PrNi2Si2 (I4/mmm): theory against experiment

Lattice constant c
- calculated, GGA-PBE: 9.517 Å
- measured: 9.619 Å (diffraction)

Volume
- calculated, r²SCAN+rVV10: 15.43 Å³/atom
- calculated, GGA-PBE: 15.66 Å³/atom
- calculated, PET-OMat-S (machine-learned potential): 15.95 Å³/atom
- calculated, r²SCAN: 15.84 Å³/atom
- measured: 15.77 Å³/atom (diffraction)